DFT results

Zn6Sb3BrCl2 (P31m)
functional: HSE03
theoretical band-gap energy: 0.00 eV

tetragonal AgLi$_3$H$_8$N$_4$ (I$\bar{4}$, No. 82), +3% biaxial strain in the (001) plane, other dimensions held
functional: HSE06@PBE
theoretical band-gap energy: 3.15 eV

orthorhombic Hf$_3$SiO$_8$ (Cmmm, No. 65)
functional: GW (G0W0 from PBEsol)
theoretical band-gap energy: 4.53 eV

α-beryllium iodide, +1.6% uniaxial strain along [001], other dimensions held
functional: PBE+D3(BJ)
remark: doubtful: a control may not isolate what it is meant to, or may not be quite as described
theoretical band-gap energy: 3.80 eV

orthorhombic HfMoP$_2$ (Imm2, No. 44)
functional: PBEsol
theoretical band-gap energy: 0.00 eV

NbWO4 (P21/c), at 4 GPa
functional: vdW-DF-cx
theoretical band-gap energy: 0.00 eV

monoclinic In$_3$Ag$_5$O$_4$ (C2/m, No. 12), at 3 GPa
functional: PBEsol
theoretical band-gap energy: 0.00 eV

rutile titanium dioxide (P4$_2$/mnm, No. 136)
functional: r²SCAN
theoretical band-gap energy: 2.21 eV
experiment: band gap = 3.03 eV (rutile)

tetragonal In$_5$SbAs$_4$ (I$\bar{4}$m2, No. 119)
functional: r²SCAN
theoretical band-gap energy: 0.00 eV

monoclinic InGa$_5$N$_6$ (Cm, No. 8), -1.5% biaxial strain in the (001) plane, other dimensions held
functional: HSE06@PBE
theoretical band-gap energy: 2.65 eV

orthorhombic InAl$_2$N$_3$ (Cmc2$_1$, No. 36), -1% biaxial strain in the (001) plane
functional: PBE
theoretical band-gap energy: 2.25 eV

θ-Al2O3 (C2/m), +2% biaxial strain in the (001) plane
functional: PBE
theoretical band-gap energy: 4.20 eV
experiment: unstrained Al2O3 (θ, C2/m): band gap = 7.4 eV

high quartz (silica), +0.5% biaxial strain in the (0001) plane
functional: mBJ
theoretical band-gap energy: 8.38 eV
experiment: SiO2 (P3221): optical gap = 8.5 eV (the onset of absorption, not the exciton's peak, at 80 K, by optical absorption, on a single crystal)

ZrS2, sheet
functional: HSE06
theoretical band-gap energy: 1.92 eV

hexagonal magnesium telluride (P6$_3$mc, No. 186)
functional: PBEsol
theoretical band-gap energy: 2.38 eV
experiment: MgTe (phase not stated): band gap = 3.49 eV

orthorhombic Mn$_4$NiZn$_5$ (Cmmm, No. 65)
functional: PBEsol
theoretical band-gap energy: 0.00 eV